Q: What does N12 give for Ba2 Li1 O6 Ru1 (Fm-3m, No. 225)?
A: The density of electronic states g(E) within roughly 0.4 eV on either side of the Fermi level is 0.581 states/eV per atom and the maximum spin magnetic moment on a single atom is 0.014 μ_B.

Q: What does HSE give for the (010) surface plane of Ca1 Mg5 Pt6 (Cmmm, No. 65) (film 12.7 angstroms in thickness) (remark: doubtful)?
A: The density of electronic states g(E) within roughly 0.2 eV on either side of the Fermi level is 0.260 states/eV per atom.

Q: What does DFT-LDA give for a neutral Ti monovacancy (V_Ti) (site 3 of 4) in Bi1 Nb1 Ti6 (Amm2, No. 38) (relative to the pure elements, supercell of 32 atoms) (remark: doubtful: it includes the strain energy of another functional's geometry)?
A: The ΔE_f is 2.17 eV.

Q: What does r²SCAN give for La2MnAuN (P4/mmm)?
A: The density of electronic states g(E) within roughly 0.4 eV on either side of the Fermi level is 0.651 states/eV per atom, the spin polarisation of the electronic states near the Fermi level is -8.79 % and the maximum spin magnetic moment on a single atom is 3.432 μ_B.

Task: estimate the PET-OMAD-S (machine-learned potential) result for the (100) surface plane of Ir2 Mg2 Sr1 (I4/mmm, No. 139) (film 8.7 angstroms in thickness).
Answer: surface formation energy 1.16 J/m2

Task: estimate the r²SCAN result for the (100) surface plane of Be1 Te4 Zn3 (I-42m, No. 121) (film 8.9 angstroms in thickness).
Answer: surface formation energy 0.91 J/m2

Q: What does HISS+SOC give for the (010) surface plane of Al2 In1 Sb3 (Cc, No. 9) (film 13.3 angstroms in thickness)?
A: The ionisation energy is 5.20 eV.

Q: What does GGA-PBEsol give for a neutral Bi monovacancy (V_Bi) (4-fold site) in Bi2 O1 S2 (Cmc2_1, No. 36) (30 atoms per supercell)?
A: The computed max. energy gap near E_F is 1.227 eV and the computed energy gap between occupied and unoccupied states is 0.000 eV.
In the lab, Bi2 O1 S2 (P4/nmm) shows an optical gap of 0.99 eV (from a Tauc plot that assumes a direct transition, at an unstated temperature, by diffuse reflectance, on a powder).